Computed values

Compound  Symmetry  System  Theory  Remark  Result  expt.
ordered Ge1.5Si1.5N4  No. 146  -2.4% biaxial strain in the (10-10) plane  PET-OMat-S (machine-learned potential)  -  volume 10.3 Å³ per atom  -
MgZnSn2O6  No. 146  +2.4% biaxial strain in the (0001) plane  SevenNet-0 (machine-learned potential)  -  volume 12.1 Å³ per atom  -
LiH  Fm-3m  +1.8% shear strain between [110] and [001]  HSE06@PBE  -  calculated band gap 3.97 eV  -
Sn2GeSeTe2  P3m1  -0.5% biaxial strain in the (0001) plane  PET-MAD-S 1.6 (machine-learned potential)  -  volume 29.9 Å³ per atom  -
NbPtAl2  No. 119  -  DFT-r2SCAN  -  volume 15.6 Å³ per atom  -
RuFeCd2O6  No. 63  -  DFT-r2SCAN  -  net moment 0.59 μB per atom  -
HfTiO4  I41/amd  on the lattice of HfSiO4  r2SCAN+rVV10  -  calculated band gap 4.56 eV  HfTiO4 (orthorhombic, Pbcn): optical gap 3.42 eV (film, as deposited, indirect allowed transition, XPS Hf:Ti 0.48:0.52, optical absorption)
L12 MgAg3  No. 221  -  DFT (LDA)  -  volume 16.3 Å³ per atom  volume 17.34 Å³/atom (diffraction)
cubic BaZrO3  No. 221  +1.6% uniaxial strain along [111]  DFT (LDA)  -  volume 14.5 Å³ per atom  unstrained BaZrO3 (Pm-3m): volume 14.73 Å³/atom (diffraction)
Fe2PtNi5  P4/mmm  -  DFT-PBEsol  -  net moment 1.20 μB per atom  -
SrYFe4O7  No. 5  -  PBE+U  -  net moment 0.00 μB per atom  -
WMoTe4  -  sheet  DFT-r2SCAN  -  electron affinity 3.84 eV  -
rock-salt InN  -  +1.5% biaxial strain in the (001) plane  SevenNet-0 (machine-learned potential)  -  energy relative to the unstrained cell 3.779 meV/atom; mean in-plane stress, positive in tension 3.008 GPa  -
cubic Laves phase Au2Pb  -  +1.2% biaxial strain in the (110) plane  DFT-r2SCAN  -  energy relative to the unstrained cell 2.086 meV/atom; mean in-plane stress, positive in tension 1.298 GPa  -
B2PN  -  sheet, -1.6% uniaxial strain along a shortest lattice vector  DFT-PBE  -  transverse strain in the plane 0.397 %  -
wurtzite AlN  P63mc  -  DFT-PBE  -  mean electronic relative permittivity 4.474  electronic permittivity 4.6
SrLuAl4Ge4  P2/m  -  DFT-PBE  -  energy of formation -0.37 eV per atom  -
Si2GeO6  No. 21  -0.8% uniaxial strain along [100]  rigid-ion Morse (force field)  -  energy relative to the unstrained cell 0.357 meV/atom; uniaxial stress, positive in tension -0.969 GPa  -
B2 RhMn  -  -  DFT-PBE  not the ground state  density 9.378 g/cm³; mean distance to the nearest neighbour 2.628 Å; lattice constant a 3.035 Å; mean distance from the Rh site to its 12 nearest neighbours 2.764 Å  a = 3.051 Å (CsCl type (B2), X-ray diffraction)
MnS2  No. 58  -  rev-vdW-DF2  not the ground state  energy of formation -0.75 eV per atom  MnS2 (Pa-3): formation enthalpy -210 kJ/mol (298 K, thermochemical tables)
PbCdSeTe  No. 160  -1.5% biaxial strain in the (0001) plane  DFT-PBE  -  strain normal to the (0001) plane 1.636 %  -
Ga2Al2PN3  No. 25  -  MACE-MPA-0 (machine-learned potential)  -  shear modulus (Hill average) 69.53 GPa; Young's modulus (Hill average) 177.3 GPa; highest zone-centre vibration of the computed cell 609.6 cm⁻¹; energy relative to the Fmm2 order -23.15 meV/atom  -
CsRbSn2Br6  No. 123  +1% biaxial strain in the (100) plane  DFT-PBE  -  volume 41.7 Å³ per atom  -
HfWO4  No. 65  on the lattice of HfVO4  LAK  -  density of states within about 0.2 eV of the Fermi level 0.695 states/eV per atom  -
ordered Cd0.5Zn0.5Te  No. 160  -3.6% biaxial strain in the (0001) plane, other dimensions held  bond-order (force field)  -  energy relative to the unstrained cell 23.85 meV/atom; mean in-plane stress, positive in tension -3.940 GPa  -
Nb3TiO8  No. 10  +0.75% uniaxial strain along [001]  DFT-PBEsol  -  longest distance from Nb to its first shell of neighbours 2.062 Å; mean transverse strain -0.306 %  -
Pb5Si3C4  No. 6  -  PET-OMat-S (machine-learned potential)  -  energy of formation 0.83 eV per atom  -
cotunnite-type MgH2  -  -  DFT-r2SCAN  -  volume 8.2 Å³ per atom  MgH2 (P42/mnm): volume 10.27 Å³/atom (diffraction)
Bi2InSbTe6  No. 160  +2.4% biaxial strain in the (0001) plane  PBE+D3(BJ)  -  strain normal to the (0001) plane -2.945 %  -
Cd4Mn2Se3Te3  Pm  -3.6% biaxial strain in the (001) plane, other dimensions held  DFT-HSE06  -  calculated band gap 1.31 eV  -
NiCoAl2  No. 123  -  DFT-PBE  -  energy of formation -0.62 eV per atom  -
ZnO  P42/mnm  +0.5% biaxial strain in the (001) plane  PET-OMAD-S (machine-learned potential)  -  volume 12.4 Å³ per atom  unstrained ZnO (P63mc): volume 11.90 Å³/atom (293 K, diffraction)